Crystal & Symmetry & System & Method & Remark & Result & experiment \\
\hline
Cd3Cu2O16P4 & P1, no. 1 & - & r2SCAN+U & - & calculated density 4.33 g/cm3; energy above the lowest-energy combination of other phases 94 meV/atom & - \\
Ba2MnZn2As2O2 & I4/mmm & - & r²SCAN & the magnetic order is undecided & site magnetic moment (max.) 4.00 μ_B; μ_0M_s 0.33 T; Fermi-level spin polarization magnitude 46 %; energetic preference for ferromagnetism over the lowest-lying alternative ordering -3 meV per magnetic atom & - \\
GaPbBi & I4mm & - & r2SCAN+rVV10 & - & bulk modulus 48 GPa & - \\
Ba4GaO & Cmcm & (001) surface & r²SCAN & - & surface energy γ 0.23 J/m^2 & - \\
In3Se2Te2 & C2/m, no. 12 & wavelength: 633, thickness: 10 & GGA-PBEsol & - & b* -10; C* (CIE L*C*h) 10; flat-surface solar absorptance 57 %; daylight transmittance at a film thickness of 10 nm 33 %; spectral bandwidth of optical hyperbolicity 0.08 eV; polarization contrast in reflectance at 633 nm 5 points & - \\
Ca3Rh8Tm & R3m, no. 160 & - & isotropic Eliashberg theory in r2SCAN & - & r2SCAN-based isotropic Migdal–Eliashberg critical temperature corrected for spin-orbit interaction where applicable 6.9 K & - \\
Sc2InAl & Fm-3m & (331) surface & r²SCAN & - & E_vac − EF 3.86 eV & - \\
Sr4As2O & I4/mmm & (101) surface & r2SCAN+rVV10 & - & surface energy γ 0.78 J/m^2 & - \\
SrSeO4 & P21/c & - & HSE06 & - & κph(300 K) along a from HSE06 Boltzmann transport calculations 1.44 W/m-K; κL along b at 300 K (BTE, HSE06) 1.31 W/m-K; c-axis κl at T = 300 K obtained by solving the BTE at the HSE06 level 1.35 W/m-K; phonon mean free path at 50% cumulative lattice thermal conductivity at 300 K (BTE, HSE06) 5.8 nm; direction-averaged LTC in the isotopically pure limit at 300 K (phonon BTE at the HSE06 level) 1.33 W/m-K; proportion of heat-carrying phonon scattering due to 4-phonon interactions at 300 K (Peierls-Boltzmann equation, HSE06 hybrid functional) 20.6 % & - \\
Sr3SbBO3 & P63/mmc & (11-24) surface & r2SCAN+rVV10 & - & surface energy γ 1.01 J/m^2 & - \\
AsTeTi & Immm, no. 71 & - & r2SCAN with spin-orbit coupling & - & r²SCAN bandgap Eg with SOC 0.00 eV & - \\
CdAlSbTe & R3m & temperature: 300, mass of: Cd, mass: 21.1 & Boltzmann equation in r2SCAN+rVV10, with Cd's mass set to 21.1 & - & relative coherence contribution to the lattice thermal conductivity at 300 K (BTE, r2SCAN, one element's mass changed) 0.48 %; relative weight of four-phonon processes in the scattering of heat-conducting phonons at 300 K after changing the mass of one atomic species (r2SCAN Boltzmann transport) 17.8 %; mean free path above which phonons carry half of the heat at 300 K (Boltzmann transport equation, r²SCAN, altered mass for one element) 94.8 nm; lattice thermal conductivity along the a axis at 300 K from the Boltzmann transport equation in r2SCAN with the atomic mass of one element changed 12.14 W/m-K; phonon thermal conductivity along the b axis at T = 300 K from r²SCAN Boltzmann transport calculations with the mass of one atomic species modified 12.14 W/m-K; r²SCAN Boltzmann transport lattice thermal conductivity κ_lat along c at 300 K with an artificial mass for one element 10.54 W/m-K & - \\
BaNd2S5Zn & I4/mcm, no. 140 & - & r²SCAN & - & maximum directional lattice thermal conductivity at 300 K from the Boltzmann transport equation with r2SCAN 1.42 W/m-K & - \\
Sc5GeTe4 & R-3m & - & r²SCAN & - & mean atomic volume 24.8 Å^3/atom & - \\
K2O3Ti & Cmcm, no. 63 & - & perturbation theory (r2SCAN+U) & - & ε∞ (AMSET input) 3.1 & - \\
cubic perovskite BaSiO3 & Pm-3m & - & r²SCAN & - & electron effective mass for density of states calculations 0.26 mₑ; valence-band DOS effective mass 6.87 mₑ; smallest vertical gap to the next band up among states near the conduction band edge 3.93 eV; smallest principal value of the conduction-band effective mass tensor 0.26 mₑ; effective electron mass mn* in the direction of largest mass 0.26 mₑ; absolute CBM offset between spin channels 0.00 eV & - \\
Ge3LaV & P63/mmc, no. 194 & - & r2SCAN+rVV10 & - & total magnetic moment per atom 0.00 Bohr magnetons per atom & - \\
Cu6MnS8Ta & F-43m, no. 216 & - & r²SCAN & - & G-modulus 25 GPa; Young's modulus 64 GPa & - \\
CsN2P & Cmce, no. 64 & temperature: 600, bands: hse06, carriers: holes, doping: 19 & perturbation theory (r2SCAN) & - & ε∞ (AMSET input) 3.6 & - \\
SrSc2F8 & C2/m & (100) surface & r²SCAN & - & surface energy γ 0.49 J/m^2 & - \\
CoNi & R-3m, no. 166 & - & r²SCAN & - & bulk modulus 224 GPa & - \\
Sn3Yb & Pm-3m, no. 221 & - & r²SCAN & - & G-modulus 27 GPa; Young's modulus 70 GPa & - \\
B4Cr3 & Immm, no. 71 & - & r2SCAN, at 300 K with vibrations & - & mean atomic volume at T = 300 K (r²SCAN, lattice vibrations included) 8.30 Å^3/atom & volume = 8.20 Å³/atom (diffraction) \\
B6Ge2O16Sr3 & P-1, no. 2 & - & Boltzmann equation in the hybrid HSE06 & - & relative coherence contribution to the lattice thermal conductivity at 300 K (BTE, HSE06) 11.96 %; max-to-min anisotropy ratio of the phonon thermal conductivity at 300 K from HSE06 BTE calculations 2.06; κL along the lowest-κ direction at 300 K (HSE06, BTE) 1.89 W/m-K; average fractional linewidth Γ/ω at T = 300 K from the HSE06 phonon BTE 1.76 %; average lattice thermal conductivity at 300 K (HSE06) 3.06 W/m-K & - \\